Calculated properties

Q: What does DFT-r2SCAN give for CrTi2O6 (Pmma)?
A: The cell volume per atom is 10.1 Å³ per atom.

Task: estimate the DFT-r2SCAN result for RbTi5O8 (Cm, #8).
Answer: cell volume per atom 12.6 Å³ per atom

Q: What does r2SCAN+rVV10 give for CdSe2O5 (Pbcn, #60)?
A: The cell volume per atom is 15.3 Å³ per atom.
In the lab, CdSe2O5 (C2/c) shows a volume of 14.89 Å³/atom (298 K, diffraction).

Q: What does DFT-r2SCAN give for CsAlGeO4 (P21)?
A: The cell volume per atom is 17.3 Å³ per atom.

Q: What does DFT-r2SCAN give for MnCoNiGe (P4/nmm, #129)?
A: The cell volume per atom is 11.8 Å³ per atom.

Task: estimate the DFT-r2SCAN result for La2CoRu (Amm2, #38).
Answer: cell volume per atom 24.8 Å³ per atom

Task: estimate the DFT-r2SCAN result for Ni2TiGe (Fm-3m, #225).
Answer: cell volume per atom 12.4 Å³ per atom

Q: What does DFT-r2SCAN give for Zn7GeF16 (C2, #5)?
A: The cell volume per atom is 11.8 Å³ per atom.

Task: estimate the r2SCAN+rVV10 result for ordered Li2PdSn0.5Ge0.5 (R3m, #160).
Answer: cell volume per atom 14.6 Å³ per atom

Q: What does r2SCAN+rVV10 give for Cs2Ba2SrO4 (R3m, #160)?
A: The cell volume per atom is 23.2 Å³ per atom.

Task: estimate the DFT-r2SCAN result for CaRhSn2 (Cmcm, #63).
Answer: cell volume per atom 22.2 Å³ per atom

Task: estimate the r2SCAN+rVV10 result for Na2SbAsO6 (R3).
Answer: cell volume per atom 11.8 Å³ per atom

Q: What does HSE06+D3 give for In3GaN4 (Pmn21)?
A: The cell volume per atom is 14.0 Å³ per atom.

Task: estimate the r2SCAN+rVV10 result for Ta3Pd6Hg2 (Immm).
Answer: cell volume per atom 16.8 Å³ per atom

Q: What does DFT-r2SCAN give for Li6Ba8Mg2NF23 (Immm)?
A: The cell volume per atom is 13.1 Å³ per atom.

Q: What does r2SCAN+rVV10 give for Ti2Ga2N (P-3m1, #164)?
A: The cell volume per atom is 13.5 Å³ per atom.

Q: What does DFT-r2SCAN give for Mg2Cu (Fddd, #70)?
A: The cell volume per atom is 17.6 Å³ per atom.
When it is measured, the volume is 18.22 Å³/atom (diffraction).

Q: What does DFT-HSE06 give for MgBeAsN3 (Cc, #9)?
A: The cell volume per atom is 10.1 Å³ per atom.

Q: What does vdW-DF-cx give for CsAlSi3P4 (P21/m, #11)?
A: The cell volume per atom is 25.6 Å³ per atom.

Q: What does r2SCAN+rVV10 give for KCa4Hg2GaC16 (P-3m1, #164)?
A: The cell volume per atom is 15.3 Å³ per atom.

Q: What does HSE06+D3 give for K2SeS4 (P-4, #81)?
A: The cell volume per atom is 34.6 Å³ per atom.

Q: What does DFT-r2SCAN give for Mn3B (Cmcm, #63)?
A: The cell volume per atom is 10.8 Å³ per atom.

Task: estimate the DFT-r2SCAN result for Pb3Zr6N4 (P63/mmc, #194).
Answer: cell volume per atom 17.4 Å³ per atom

Task: estimate the DFT-r2SCAN result for orthorhombic CaVO3 (Pnma, #62).
Answer: cell volume per atom 10.7 Å³ per atom

Task: estimate the DFT-r2SCAN result for IrZn (P-6m2, #187) (without spin polarization).
Answer: cell volume per atom 13.8 Å³ per atom

Task: estimate the DFT-r2SCAN result for Na2Ta2WS6 (Cmc21, #36).
Answer: cell volume per atom 18.8 Å³ per atom

Task: estimate the DFT-r2SCAN result for Ti2CN (Fd-3m, #227).
Answer: cell volume per atom 9.8 Å³ per atom

Task: estimate the DFT-HSE06 result for NaLiCuPO4 (P32, #145).
Answer: cell volume per atom 12.3 Å³ per atom

Task: estimate the r2SCAN+rVV10 result for CsTa8Te12 (P-1, #2).
Answer: cell volume per atom 35.4 Å³ per atom

Q: What does DFT-r2SCAN give for Hf3Ti4Nb9Ge8C12 (R3m)?
A: The cell volume per atom is 13.6 Å³ per atom.

Task: estimate the r2SCAN+rVV10 result for CsAsSeS5 (P21/m, #11).
Answer: cell volume per atom 28.8 Å³ per atom

Task: estimate the r2SCAN+U result for Y2V2Si3O12 (I41/acd, #142).
Answer: cell volume per atom 11.3 Å³ per atom